Calculated properties

| compound | space group | system | functional | remark | result | measured |
|---|---|---|---|---|---|---|
| TaMo3O8 | R-3 | on the lattice of TaRu3O8 | DFT-HSE06 | doubtful: the result may have an error that comes from the set-up or the analysis | largest spin moment on one atom 1.513 μB | - |
| ScCoC | #131 | spins alternating (110) planes | WC | doubtful | largest spin moment on one atom 0.439 μB | - |
| Sr$_{2}$FeAsO$_{6}$ | #87 | spins alternating (101) planes | DFT-r2SCAN | - | largest spin moment on one atom 4.039 μB; median energy of the optical transitions 7.138 eV | - |
| AmOCl | - | nanosheet | DFT-r2SCAN | - | largest spin moment on one atom 5.411 μB | - |
| Cu2MnGeS4 | I-42m | -1% biaxial strain in the (001) plane | DFT-r2SCAN | - | largest spin moment on one atom 4.309 μB; median energy of the optical transitions 4.912 eV; energy relative to the unstrained cell 1.101 meV/atom; mean in-plane stress, positive in tension -0.977 GPa | unstrained Cu2MnGeS4 (Pmn21): ordered moment = 4.3 μB (for Mn, neutron diffraction) |
| FeGeO2 | Cm | - | rev-vdW-DF2 | - | largest spin moment on one atom 3.124 μB | - |
| KTiSe2 | C2/c | - | DFT-r2SCAN | - | largest spin moment on one atom 0.876 μB | - |
| FeBr3 | R-3 | at 1 GPa | LDA+U | - | largest spin moment on one atom 3.870 μB | FeBr3 (R-3) at ambient pressure: ordered moment = 4.9 μB (single crystal, for Fe, 4.8 K, single-crystal neutron diffraction) |
| Ba2MnSe4 | I4/mmm | - | DFT-HSE06 | not the ground state | largest spin moment on one atom 3.842 μB | - |
| NiRuF$_{6}$ | #149 | - | DFT-HSE06 | - | largest spin moment on one atom 1.802 μB | - |
| Cs$_{2}$ReF$_{6}$ | #164 | +1.5% biaxial strain in the (0001) plane, other dimensions held | DFT-r2SCAN | - | largest spin moment on one atom 2.570 μB; energy relative to the unstrained cell 0.743 meV/atom; mean in-plane stress, positive in tension 0.935 GPa | - |
| Co$_{2}$Ga$_{2}$Se$_{5}$ | #164 | at 3 GPa | HSE06+SOC | - | largest spin moment on one atom 1.356 μB; largest orbital moment on one atom, in size 0.132 μB | - |
| CsRbMgCrH6 | P3m1 | spins ferromagnetic | DFT-r2SCAN | - | largest spin moment on one atom 1.582 μB | - |
| LaFeO$_{3}$ | #167 | spins up-down-up-down | WC | doubtful | largest spin moment on one atom 3.694 μB; energy relative to the parallel start 114.5 meV per Fe atom | LaFeO3 (Pnma): ordered moment = 4.4 μB (for Fe, at 110 K, by neutron diffraction, on a polycrystal) |
| CsRbRhCl$_{4}$Br$_{2}$ | #119 | - | HSEsol | - | largest spin moment on one atom 0.562 μB | - |
| CaMnSb$_{2}$ | #129 | +3% biaxial strain in the (001) plane, other dimensions held | TASK | - | largest spin moment on one atom 4.362 μB | - |
| BaFeS2O8 | P-3m1 | -1.5% uniaxial strain along [0001] | r2SCAN0 | - | largest spin moment on one atom 3.675 μB | - |
| MnGeO$_{3}$ ilmenite | - | -1.5% biaxial strain in the (0001) plane | r2SCAN+rVV10 | - | largest spin moment on one atom 4.493 μB | unstrained MnGeO3 (R-3): ordered moment = 4.6 μB (for Mn, 4.2 K, time-of-flight neutron powder diffraction) |
| CoIn$_{2}$TiO$_{6}$ | #146 | - | DFT-PBEsol | - | largest spin moment on one atom 2.515 μB | - |
| Ti$_{2}$VSSe$_{5}$ | #156 | +4.5% shear strain between [11-20] and [1-100] | HSE06+D3(BJ) | - | largest spin moment on one atom 1.482 μB | - |
| CuC$_{4}$N$_{6}$ | #136 | on the lattice of MnC4N6 | PBEsol+SOC | - | largest spin moment on one atom 0.623 μB; largest orbital moment on one atom, in size 0.034 μB | unstrained CuC4N6 (Pnnm): ordered moment = 1.05 μB (powder, for Cu) |
| CrMn$_{2}$I$_{6}$ | #12 | +0.5% biaxial strain in the (001) plane | DFT-HSE06 | - | largest spin moment on one atom 4.546 μB | - |
| Mn3Si4 | I4/mmm | spins alternating (110) planes | MS-B86bl | doubtful | largest spin moment on one atom 0.021 μB | - |
| Mg$_{2}$CrTaN$_{4}$ | #10 | +1.5% uniaxial strain along [100] | revM11 | - | largest spin moment on one atom 2.931 μB | - |
| NbMn$_{2}$Te$_{6}$ | #12 | - | HSEsol | - | largest spin moment on one atom 3.936 μB | - |
| CoF$_{2}$ | #205 | spins up-up-down-down | r2SCAN-L | - | largest spin moment on one atom 2.668 μB | CoF2 (rutile, P42/mnm): ordered moment = 2.57 μB (powder, for Co, neutron diffraction) |
| VNbTaO6 | P42nm | spins ferromagnetic | rSCAN | - | largest spin moment on one atom 2.327 μB | - |
| SrReF6 | R-3m | on the lattice of BaReF6 | PBEsol+SOC | - | largest spin moment on one atom 2.371 μB; largest orbital moment on one atom, in size 0.119 μB | - |
| CdFeC$_{2}$O$_{6}$ | #148 | spins alternating (10-11) planes | PBE0 | - | largest spin moment on one atom 3.601 μB | - |
| C$_{6}$H$_{23}$N$_{3}$NiO$_{7}$Te | #2 | - | rMGGAC | - | largest spin moment on one atom 1.712 μB | - |
| Zr2TiVS8 | P-3m1 | at 1 GPa | BEEF-vdW | - | largest spin moment on one atom 1.164 μB | - |
| VSnPtS$_{6}$ | #156 | - | r2SCAN+rVV10 | - | largest spin moment on one atom 1.367 μB | - |